{"formula": "YPtSn", "sg": "P63mc, hexagonal", "xc": "r²SCAN", "remark": "without LO-TO splitting", "highest phonon wavenumber at q = 0 (without LO–TO splitting) [1/cm]": 182}
{"formula": "PbTi2O5", "sg": "Pmmn, orthorhombic", "case": "at a pressure of 3 GPa", "xc": "PET-MAD-S 1.6+D3(BJ) (machine-learned potential)", "cell volume per atom [Å³/atom]": 12}
{"formula": "BaMg", "sg": "Pm-3m, cubic", "xc": "r²SCAN", "cell parameter a [Å]": 4.371, "D_calc [g/cm³]": 3.213, "average nearest-neighbor distance [Å]": 3.786}
{"formula": "Hg2Be4S3Se3", "sg": "P3m1, trigonal", "xc": "HSE", "D_calc [g/cm³]": 5.550, "average nearest-neighbor distance [Å]": 2.195, "cell parameter a [Å]": 3.754, "unit-cell parameter c [Å]": 18.89, "mean bond length between the Be site and its 4 nearest neighbours [Å]": 2.233}
{"formula": "SrTa2SO5", "sg": "Cm", "xc": "HSE", "remark": "doubtful: the cell and its end members may not have kept one structure", "mixing energy relative to SrTa2O6 and SrTa2S6 in the P-31m structure [meV per atom]": 12.45}
{"formula": "YFBr2", "sg": "P63/mmc, hexagonal", "xc": "HSE06+D3", "remark": "without LO-TO splitting", "highest phonon wavenumber at q = 0 (without LO–TO splitting) [1/cm]": 343}
{"formula": "B1 strontium oxide", "case": "at a pressure of 12 GPa", "xc": "HSE06@PBE", "calculated energy gap [eV]": 4.9, "observed": "SrO (Fm-3m) at ambient pressure: band gap = 5.8 eV"}
{"formula": "NbAg4", "sg": "I4/m", "case": "-3% biaxial strain in the (001) plane", "xc": "r²SCAN", "remark": "without LO-TO splitting", "highest phonon wavenumber at q = 0 (without LO–TO splitting) [1/cm]": 194}
{"formula": "Sc2YAlN4", "sg": "P4mm", "xc": "r²SCAN", "cell volume per atom [Å³/atom]": 12}
{"formula": "Cu2TiS3", "sg": "C2/m, monoclinic", "xc": "GGA-PBEsol", "lowest optical phonon frequency at Γ (imaginary shown as negative) [1/cm]": 51.71, "orientation-averaged phonon thermal conductivity at room temperature [W/mK]": 1.859, "mean phonon thermal conductivity κph at room temperature, excluding phonon-isotope scattering [W/mK]": 1.866}
{"formula": "TaNb2C3", "sg": "P-6m2", "xc": "GGA-PBEsol", "DOS within ~0.4 eV of EF [states/eV per atom]": 0.741, "polycrystalline shear modulus in the Voigt-Reuss-Hill approximation [GPa]": 117.6, "VRH Young's modulus [GPa]": 311.4, "elastic stiffness constant C11 [GPa]": 493.0, "elastic stiffness constant C12 [GPa]": 182.9, "elastic stiffness constant C13 [GPa]": 147.5}
{"formula": "Ti4Zn3", "sg": "P6/mmm", "xc": "r²SCAN", "remark": "doubtful", "bulk resistivity at room temperature [μΩ-cm]": 64}
{"formula": "Cd3Hg2S5", "sg": "R3m", "xc": "PET-OMAD-S+D3(BJ) (machine-learned potential)", "lowest optical phonon frequency at Γ (imaginary shown as negative) [1/cm]": 17.49}
{"formula": "LiCdBiF6", "sg": "P3", "xc": "HSE", "remark": "doubtful: it includes the strain energy of another functional's geometry", "formation enthalpy [eV atom⁻¹]": -2.5}
{"formula": "CrNi4", "sg": "I4/m, tetragonal", "xc": "GGA-PBEsol", "DOS within ~0.2 eV of EF [states/eV per atom]": 1.262, "polycrystalline shear modulus in the Voigt-Reuss-Hill approximation [GPa]": 118.0, "VRH Young's modulus [GPa]": 306.2, "elastic stiffness constant C11 [GPa]": 380.6, "elastic stiffness constant C12 [GPa]": 166.8, "elastic stiffness constant C13 [GPa]": 205.9}
{"formula": "copper(II) hexafluorotitanate", "sg": "Fm-3m, cubic", "xc": "r²SCAN", "remark": "doubtful", "lowest optical phonon frequency at Γ (imaginary shown as negative) [1/cm]": -1210}
{"formula": "RbAgSe", "sg": "P63/mmc", "case": "on the lattice of RbAgS", "xc": "HSE", "average nearest-neighbor distance [Å]": 2.873, "mean bond length between the Se site and its 3 nearest neighbours [Å]": 2.540}
{"formula": "B7N5As2", "sg": "I-4m2, tetragonal", "xc": "r²SCAN", "calculated energy gap [eV]": 0.5}
{"formula": "NbCu3", "sg": "Pm-3m, cubic", "xc": "HSE12", "lowest optical phonon frequency at Γ (imaginary shown as negative) [1/cm]": 64.31}
{"formula": "Mg3Zn3GeO8", "sg": "C2/m, monoclinic", "xc": "B3LYP+SOC", "calculated energy gap [eV]": 4.3}
{"formula": "Hf2Nb2CN2", "sg": "Imm2", "xc": "r²SCAN", "λep": 0.406, "electronic mean free path ℓ at room temperature [nm]": 5.475}
{"formula": "Mg3CdSSeTe2", "sg": "Cm, monoclinic", "xc": "rev-vdW-DF2", "remark": "doubtful: it includes the strain energy of another functional's geometry", "formation enthalpy [eV atom⁻¹]": -1.0}
{"formula": "Mn4Zn3GaGe4", "sg": "Amm2", "xc": "HSE", "DOS within ~0.4 eV of EF [states/eV per atom]": 0.229, "spin polarization P close to the Fermi level [%]": 19.82, "maximum local spin moment [μB]": 4.153}
{"formula": "SnPbSi2Te6", "sg": "P312", "xc": "r2SCAN+rVV10", "D_calc [g/cm³]": 5.826, "average nearest-neighbor distance [Å]": 2.598, "cell parameter a [Å]": 7.179, "unit-cell parameter c [Å]": 7.329, "average distance between Sn and its 6 nearest neighbours [Å]": 3.018, "average distance between Pb and its 6 nearest neighbours [Å]": 3.207}
{"formula": "Hf3TaSe6Te2", "sg": "P2/m, monoclinic", "xc": "r2SCAN+rVV10", "lowest optical phonon frequency at Γ (imaginary shown as negative) [1/cm]": 20.22}
{"formula": "LuSbO4", "sg": "P2/c, monoclinic", "xc": "DFT-LDA", "calculated lowest direct band-gap energy E_dir [eV]": 2.385}
{"formula": "silver gallium sulfide", "sg": "R3m, rhombohedral", "xc": "DFT-LDA", "cell volume per atom [Å³/atom]": 18, "observed": "AgGaS2 (I-42d): volume = 21.30 Å³/atom (diffraction)"}
{"formula": "TaWMoP3", "sg": "R3", "xc": "HSE", "remark": "without LO-TO splitting", "highest phonon wavenumber at q = 0 (without LO–TO splitting) [1/cm]": 419}
{"formula": "strontium orthogermanate", "sg": "P21/m, monoclinic", "xc": "vdW-DF3-opt2", "cell volume per atom [Å³/atom]": 16}
{"formula": "Cd2Mg3ZnS6", "sg": "Cm", "xc": "HSE", "D_calc [g/cm³]": 3.323, "average nearest-neighbor distance [Å]": 2.434, "cell parameter a [Å]": 14.85, "unit-cell edge length b [Å]": 4.035, "unit-cell parameter c [Å]": 9.582, "interaxial angle β in the conventional cell [°]": 104.7}
{"formula": "CaMgSi2N4", "sg": "I-4, tetragonal", "xc": "SevenNet-0 (machine-learned potential)", "compression modulus [GPa]": 141}
{"formula": "Cu3Al", "sg": "I4/mmm, tetragonal", "xc": "r²SCAN", "DOS within ~0.2 eV of EF [states/eV per atom]": 0.299, "Fermi-surface average of vF [10⁵ m/s]": 9.900}